{"formula": "Ta2O5", "sg": "Pmmn", "case": "+1.5% biaxial strain in the (001) plane", "xc": "PET-MAD-S 1.6 (machine-learned potential)", "cell volume per atom [Å^3/atom]": 14, "expt.": "unstrained Ta2O5 (Pmmm): volume 12.73 Å³/atom (diffraction)"}
{"formula": "InGa2PAs2", "sg": "P3m1", "xc": "DFT-PBE", "cell volume per atom [Å^3/atom]": 25}
{"formula": "Ga4AlP5", "sg": "R3m", "xc": "DFT-r2SCAN", "cell volume per atom [Å^3/atom]": 20}
{"formula": "Ti2IrPdSi4", "sg": "Pm", "case": "biaxially strained by +3% in the (001) plane", "xc": "DFT-r2SCAN", "cell volume per atom [Å^3/atom]": 15}
{"formula": "ordered Sn0.75Ge0.25Se", "sg": "P4/mmm", "xc": "DFT-r2SCAN", "cell volume per atom [Å^3/atom]": 26}
{"formula": "ordered NbS1.25Se0.75", "sg": "P3m1", "case": "biaxially strained by +1% in the (0001) plane", "xc": "r2SCAN+D3(BJ)", "cell volume per atom [Å^3/atom]": 21}
{"formula": "bcc Fe", "sg": "Im-3m", "xc": "DFT (LDA)", "cell volume per atom [Å^3/atom]": 10, "expt.": "volume 11.64 Å³/atom (10 K, diffraction)"}
{"formula": "hessite (Ag2Te)", "case": "biaxially strained by +0.75% in the (001) plane", "xc": "SevenNet-l3i5 (machine-learned potential)", "cell volume per atom [Å^3/atom]": 24, "expt.": "unstrained Ag2Te (P21/c): volume 22.56 Å³/atom (297 K, diffraction)"}
{"formula": "PdNi3Ge2Si2", "sg": "Pm", "xc": "MACE-MPA-0 (machine-learned potential)", "cell volume per atom [Å^3/atom]": 14}
{"formula": "ordered Cd0.25Zn0.75Se", "sg": "P-43m", "case": "biaxially strained by +1.6% in the (001) plane", "xc": "MACE-MPA-0 (machine-learned potential)", "cell volume per atom [Å^3/atom]": 26}
{"formula": "Fe3Co", "sg": "Cmmm", "case": "+1.5% uniaxial strain along [001]", "xc": "SevenNet-l3i5 (machine-learned potential)", "cell volume per atom [Å^3/atom]": 11}
{"formula": "Pt2Ni2GeSi3", "sg": "Pm", "case": "uniaxial strain ε = +2.4% along [001]", "xc": "PET-OMat-S (machine-learned potential)", "cell volume per atom [Å^3/atom]": 14}